First-principles data

compound & symmetry & system & experiment & functional & result \\
\hline
RhBe$_{3}$(111) surface & Pm-3m & - & - & PBE & specific surface energy 1.6 J/m2 \\
Ca$_{7}$Ni$_{11}$In$_{2}$ & P-3m1 & - & - & PBE & magnetic moment 0.0 μB/atom \\
PdAsS & P2$_{1}$3 & - & - & r²SCAN & ΔE$_{f}$ -0.4 eV per atom \\
LiNiF$_{4}$ & C2/m & - & - & r²SCAN & ΔE$_{f}$ -2.4 eV per atom \\
CoNiBe$_{2}$ & Fm-3m & - & - & r²SCAN & density ρ 6.60 g cm⁻³; formation energy with respect to competing phases -4 meV per atom; E$_{coh}$ 4.60 eV per atom; electronic density of states at the Fermi level N(E$_{F}$) 0.33 per eV per atom \\
PdF$_{4}$ & I4$_{1}$md & - & - & r²SCAN & ΔE$_{f}$ -1.4 eV per atom \\
ScTcSi & Pnma & - & - & r²SCAN & density ρ 5.92 g cm⁻³; formation energy with respect to competing phases -63 meV per atom; E$_{coh}$ 5.76 eV per atom; electronic density of states at the Fermi level N(E$_{F}$) 0.44 per eV per atom \\
KLiTe & P4/nmm & Sb on Te's site & - & r2SCAN+rVV10, against HSE06's band edges & acceptor energy level E$_{A}$ measured from the top of the valence band 1.30 eV \\
hexagonal Eu$_{2}$O$_{3}$ & - & - & - & r²SCAN & largest atomic magnetic moment 5.95 Bohr magnetons; magnetization 1.95 T; ferromagnetic stabilization energy relative to the lowest competing magnetic order 1 meV per magnetic atom \\
TlInF$_{6}$ & R-3 & - & - & PBEsol & volume per atom 16 Å³ per atom \\
TlCl$_{3}$ & C2/m & - & - & r2SCAN+rVV10 & theoretical smallest direct band-gap energy E$_{g}$,dir 2.58 eV \\
BaPt & P63/mmc & (10-10) surface & - & r2SCAN+rVV10 & work function 2.0 eV \\
Cs$_{2}$AgSbCl$_{6}$ double perovskite & Fm-3m & interstitial H atom & - & the study of a defect (r2SCAN+rVV10, against HSE06's band edges) & E$_{f}$(defect) at E$_{F}$ = (E$_{V}$ + E$_{C}$)/2 for the most favorable chemical potentials 1.71 eV; formation energy of H_i⁺ at the VBM 1.16 eV \\
OsAl(111) surface & Pm-3m & - & - & r²SCAN & specific surface energy 2.7 J/m2 \\
Ga$_{2}$S$_{3}$ & I-4m2 & - & Ga2S3 (Cc): formation enthalpy -516 kJ/mol, or -1.07 eV/atom (298 K, thermochemical tables) & HSE06+D3 & ΔE$_{f}$ -0.7 eV per atom \\
BeGaAlTe$_{4}$ & I-4 & - & - & r2SCAN+rVV10 & density ρ 5.13 g cm⁻³; formation energy with respect to competing phases 0 meV per atom \\
LiSr$_{2}$Pt(111) surface & Fm-3m & - & - & r²SCAN & work function 2.6 eV \\
GeIrS & Pca2$_{1}$ & - & - & r2SCAN+rVV10 & ΔE$_{f}$ -0.4 eV per atom \\
Bi$_{2}$SnS$_{4}$ & R3m & - & - & a learned potential, which relaxed it where DFT didn't & MLIP-relaxed volume 25.07 Å³ per atom; formation energy ΔE$_{f}$ predicted by a machine-learned interatomic potential (MLIP) for its own relaxed structure -0.316 eV per atom; energy above the convex hull after relaxation with a machine-learned potential alone 61 meV per atom \\
strained Al$_{12}$Ga$_{36}$N$_{48}$:Ge with ε = +1% & - & - & - & VASP (PBEsol, Makov-Payne) & (+/−) transition level depth -0.980 eV; optical ionization energy 0.452 eV \\
anti-PbO-type CoSe & - & - & CoSe (P63/mmc): formation enthalpy -14.6 kcal/mol (298 K) & r²SCAN & ΔE$_{f}$ -0.2 eV per atom \\
KLi$_{5}$Nb$_{6}$O$_{12}$ & P-3m1 & - & - & r²SCAN & volume per atom 10 Å³ per atom \\
Li$_{3}$AgTe$_{2}$ & I-42d & interstitial H atom & - & the study of a defect (r2SCAN, against HSE06's band edges) & formation energy of H_i⁺ at the VBM 1.14 eV; E$_{f}$(defect) at E$_{F}$ = (E$_{V}$ + E$_{C}$)/2 for the most favorable chemical potentials 2.02 eV \\
La2O2(SO4) & C2/c & - & density 5.56 g/cm³ (directly measured density, not X-ray) & r²SCAN & density ρ 5.44 g cm⁻³; E$_{coh}$ 6.05 eV per atom \\